DFT results

## Ba₃MnNb₂O₉ (P3̄m1)
r2SCAN meta-GGA results
largest local magnetic moment (spin contribution): 4.490 μ_B
measured: ordered moment 4.91 μB (for Mn, 1.5 K, neutron powder diffraction)

## MnCl2 (P-3m1), on the lattice of TiCl2
DFT-LDA results
largest local magnetic moment (spin contribution): 4.605 μ_B

## AgCuCr2O4 (C2/m)
r2SCAN0 results
largest local magnetic moment (spin contribution): 2.914 μ_B

## Lu3Co3Sb4 (I-43d)
DFT (PBE) results
largest local magnetic moment (spin contribution): 0.140 μ_B

## Y2NiIn8 (P4/mmm)
DFT (PBE) results
largest local magnetic moment (spin contribution): 0.000 μ_B

## MnCr₂S₄ (C2/m), +2.4% [010] uniaxial strain
PW91+U results
largest local magnetic moment (spin contribution): 4.356 μ_B
measured: unstrained MnCr2S4 (Fd-3m): ordered moment 4.7 μB (for Mn, at 4.2 K, by neutron diffraction)